Crystal, Space group, System, Theory, Atomic volume [Å³ per atom], experimental value
TaVO5, Pm, at a pressure of 1.5 GPa, PET-OMat-S (machine-learned potential), 12.8, TaVO5 (Pnma) at ambient pressure: volume 16.19 Å³/atom (diffraction)
ScNbS3, R-3, -, GGA-PBE, 19.8, -
Cr3FeO6, R3, ε_biax = -2% in the (0001) plane, GGA-PBE, 9.7, -
ordered In0.5Sc0.5N, P4/mmm, -, SCAN, 12.0, -